The (10-10) surface of wurtzite AlAs (space group P63mc) (10.3 Å film) was studied in RPBE, where its VBM depth below vacuum equals 5.24 eV. Measurements on AlAs (F-43m) find an ionisation energy of 6 eV. tetragonal zirconium dioxide was studied in GGA-PBEsol, where its theoretical E_gap equals 3.99 eV. When it is measured, the band gap is 5.8 eV (tetragonal). a chalcopyrite magnesium silicon phosphide(110) slab (space group No. 122) (8.1 Å thick) was studied in HSE06@PBE, where its VBM depth below vacuum equals 5.86 eV. The point defect V_{Pb}^{0} (site 2 of 2) in Pb2TlCsF6 (space group No. 146) (supercell size: 30 atoms, reference: pure elements) was studied in GGA-PBE (remark: doubtful), where its energy of formation equals 3.83 eV. Within optB88-vdW, a sheet of alpha-SnSe (space group Pnma) (1 layer) is found to have a theoretical minimum direct band gap of 1.304 eV. In experiments on bulk SnSe (orthorhombic (GeS-type, Pnma)), the smallest direct gap is 1.07 eV (single crystal, 20 K, photoreflectance). Within GGA-PBEsol, the point defect O_{N} (next to 3 Si) in ordered Sn1.5Si1.5N4 (space group No. 174) (sublattice concentration 1/16) (remark: doubtful) is found to have a cell spin magnetic moment of 0.122 μB and a largest atomic spin magnetic moment of 0.006 μB. Within PET-MAD-S 1.6 (machine-learned potential), the (101) facet of TlInSe2 (thallium indium diselenide) (space group No. 140) (5.1 Å thick) is found to have a surface formation energy of 0.22 J m⁻². The point defect V_{Ni}^{0} in NiPtCo (space group No. 156) (supercell size: 27 atoms, reference: pure elements) was studied in r²SCAN (remark: doubtful: it includes the strain energy of another functional's geometry), where its energy of formation equals 1.25 eV.